DFT results

At the r²SCAN level, Er3GaS6 (Cmc21, #36) (remark: 4f levels left out) shows a computed smallest direct gap of 2.53 eV. In experiments on it, the band gap is 3.08 eV (powder, optical absorption edge).
At the r²SCAN level, Li2ZnGeS4 (Pc, #7) shows a computed smallest direct gap of 3.30 eV. Measurements on it find a band gap of 3.49 eV (β, monoclinic).